Computed values

Crystal; Space group; Case; experiment; Theory; Remark; Result
tetragonal HfZrSi2O8; I-4m2, tetragonal; biaxially strained by -1.5% in the (001) plane; -; PBEsol; -; mean in-plane stress, positive in tension -6.432 GPa
RuCoAl2; P4/mmm; -2.4% biaxial strain in the (001) plane; -; r2SCAN; without LO-TO splitting; top optical phonon 395 cm-1
rhombohedral In2PSb; R3m, rhombohedral; -; -; PET-MAD-S 1.6 (machine-learned potential); -; "elastic constant C44 21.01 GPa; Poisson's ratio (Hill average) 0.305; Vickers hardness (empirical estimate) 3.487 GPa; longitudinal speed of sound in a polycrystal 3.950 km/s; transverse speed of sound in a polycrystal 2.093 km/s; elastic Debye temperature 223.9 K"
HfTi2NbN4; P2/m; at 16 GPa; -; MACE-MPA-0 (machine-learned potential); -; volume 10 Å³/atom
B20 CoSi; -; -; -; HSEsol; -; calculated band gap 0.0 eV
Sc2GeSiO7; Cm; +1.6% biaxial strain in the (001) plane; -; PBEsol; -; "lattice constant a 6.566 Å; lattice constant b 8.742 Å; lattice constant c 4.756 Å; density 3.780 g/cm³; mean distance to the nearest neighbour 1.756 Å; shortest distance from Si to its first shell of neighbours 1.616 Å"
ZrZn2Ge; P4/mmm; -; -; PBEsol; -; "density of states within about 0.2 eV of the Fermi level 0.315 states/eV per atom; mean Fermi velocity 7.424 10⁵ m/s"
tetragonal CsPb2Cl5; I4/mcm; on the lattice of CsPb2Br5; CsPb2Cl5 (I4/mcm): optical gap = 4.27 eV (from a direct Tauc plot, at an unstated temperature, by optical absorption, on a thin single-crystal plate); LDA; -; calculated band gap 3.5 eV
CrTe2; -; two-dimensional crystal; -; PBE; not the ground state; net moment 0.8 μB/atom
trigonal SnSi7C8; P3m1, trigonal; biaxially strained by +0.8% in the (0001) plane; -; PBE; -; volume 11 Å³/atom
monoclinic BaNCTeCl; P21/m, monoclinic; biaxially strained by +1.2% in the (100) plane; -; PBE; -; "energy relative to the unstrained cell 0.549 meV/atom; mean in-plane stress, positive in tension 0.320 GPa"
HfVN2; P4/mmm; -; -; PBEsol; doubtful; "spin polarisation near the Fermi level 25.81 %; largest spin moment on one atom 0.536 μB"
tetragonal LiRuSn4; I4/mcm, tetragonal; -; -; PBEsol; -; density of states within about 0.4 eV of the Fermi level 0.356 states/eV per atom
trigonal MoReSn2S8; P3m1, trigonal; biaxially strained by -3% in the (0001) plane; -; PBE+D3(BJ); -; volume 19 Å³/atom
monoclinic HfPtS2Se2; Pm, monoclinic; -; -; PET-OMAD-S+D3(BJ) (machine-learned potential); -; volume 20 Å³/atom
tetragonal Sm2TiAlO6; P4/mmm, tetragonal; pressurized to 3 GPa; -; PBE; -; net moment 1.1 μB/atom